r2SCAN meta-GGA run on Li2O (Fm-3m), at 16 GPa finished: a-axis length = 4.379 Å, volumetric mass density = 2.363 g/cm³, average nearest-neighbour interatomic distance = 1.896 Å, d_min(Li–first shell) = 1.896 Å, largest Li–ligand distance in the first coordination shell = 1.896 Å, volume strain ε_V = -12.16 %; vs measured: Li2O (CaF2 type, Fm-3m) at ambient pressure: density 2.013 g/cm³; Li2O (Fm-3m) at ambient pressure: a = 4.614 Å (diffraction)
DFT (PBEsol) run on Mg5O7Zn2 (R-3m) finished: a-axis length = 2.994 Å, c-axis length = 51.15 Å, volumetric mass density = 4.571 g/cm³, average nearest-neighbour interatomic distance = 2.107 Å, d_min(Mg–first shell) = 2.095 Å, largest Mg–ligand distance in the first coordination shell = 2.112 Å
DFT (PBEsol) run on ordered CdS0.5Se0.5 (P3m1), +0.75% biaxial strain in the (11-20) plane finished: a-axis length = 4.220 Å, c-axis length = 27.66 Å, volumetric mass density = 5.273 g/cm³, average nearest-neighbour interatomic distance = 2.558 Å, d_min(Cd–first shell) = 2.527 Å, largest Cd–ligand distance in the first coordination shell = 2.644 Å
DFT (PBE) run on InPdRb (F-43m), at 1.5 GPa finished: a-axis length = 7.127 Å, volumetric mass density = 5.628 g/cm³, average nearest-neighbour interatomic distance = 3.086 Å, average Rb-site bond length (4 nearest neighbors) = 3.086 Å
DFT (PBEsol) run on Ga2S2Te (I4_1md), at 1 GPa finished: a-axis length = 7.001 Å, c-axis length = 10.03 Å, volumetric mass density = 4.474 g/cm³, average nearest-neighbour interatomic distance = 2.352 Å, d_min(S–first shell) = 2.300 Å, largest S–ligand distance in the first coordination shell = 2.348 Å
rev-vdW-DF2 run on HfS4W (P-6m2), -1.6% biaxial strain in the (0001) plane finished: a-axis length = 3.283 Å, c-axis length = 12.37 Å, volumetric mass density = 7.056 g/cm³, average nearest-neighbour interatomic distance = 2.471 Å, d_min(W–first shell) = 2.441 Å, largest W–ligand distance in the first coordination shell = 2.441 Å
DFT (PBEsol) run on AlGa2InO6 (Cm) finished: a-axis length = 12.42 Å, cell length b = 3.095 Å, c-axis length = 5.918 Å, volumetric mass density = 5.658 g/cm³, average nearest-neighbour interatomic distance = 1.880 Å, β (conventional cell) = 103.3 deg
DFT (PBEsol) run on Li2MgMn3O8 (R-3m), -2.4% uniaxial strain along [0001] finished: a-axis length = 5.730 Å, c-axis length = 14.16 Å, volumetric mass density = 4.096 g/cm³, average nearest-neighbour interatomic distance = 1.906 Å, d_min(Mn–first shell) = 1.886 Å, largest Mn–ligand distance in the first coordination shell = 1.938 Å
r2SCAN meta-GGA run on AuTh (Cmcm), -3% biaxial strain in the (001) plane finished: a-axis length = 3.736 Å, cell length b = 11.46 Å, c-axis length = 4.758 Å, volumetric mass density = 13.99 g/cm³, average nearest-neighbour interatomic distance = 3.050 Å, d_min(Au–first shell) = 2.970 Å
DFT (PBEsol) run on CaO6SrTa2 (P4/mmm), at 8 GPa finished: a-axis length = 3.956 Å, c-axis length = 7.911 Å, volumetric mass density = 7.853 g/cm³, average nearest-neighbour interatomic distance = 2.137 Å, average Ta-site bond length (6 nearest neighbors) = 1.978 Å
r2SCAN meta-GGA run on ThIr2Si2 (P4/nmm), +1.5% biaxial strain in the (001) plane finished: a-axis length = 4.240 Å, c-axis length = 9.789 Å, volumetric mass density = 12.70 g/cm³, average nearest-neighbour interatomic distance = 2.581 Å, d_min(Si–first shell) = 2.405 Å, largest Si–ligand distance in the first coordination shell = 2.474 Å
PBE+U run on AgGdI6Rb2 (Fm-3m) finished: a-axis length = 12.18 Å
DFT (PBEsol) run on Si3GeSn2 (Imm2) finished: a-axis length = 4.080 Å, cell length b = 4.139 Å, c-axis length = 17.62 Å, volumetric mass density = 4.401 g/cm³, average nearest-neighbour interatomic distance = 2.470 Å, d_min(Si–first shell) = 2.404 Å
DFT (PBEsol) run on ordered Sc0.8In0.2N (C2/m), -1.6% uniaxial strain along [001] finished: a-axis length = 10.54 Å, cell length b = 3.207 Å, c-axis length = 7.676 Å, volumetric mass density = 5.328 g/cm³, average nearest-neighbour interatomic distance = 2.205 Å, d_min(In–first shell) = 2.303 Å
DFT (PBEsol) run on As6GaIn7Sb2 (Pm), +0.8% biaxial strain in the (100) plane finished: a-axis length = 10.61 Å, cell length b = 4.380 Å, c-axis length = 10.74 Å, volumetric mass density = 5.547 g/cm³, average nearest-neighbour interatomic distance = 2.626 Å, d_min(As–first shell) = 2.471 Å
DFT (PBE) run on ordered Ga1.5Al0.5O3 (Cm), at 2 GPa finished: a-axis length = 12.31 Å, cell length b = 3.046 Å, c-axis length = 5.806 Å, volumetric mass density = 5.210 g/cm³, average nearest-neighbour interatomic distance = 1.847 Å, d_min(Al–first shell) = 1.786 Å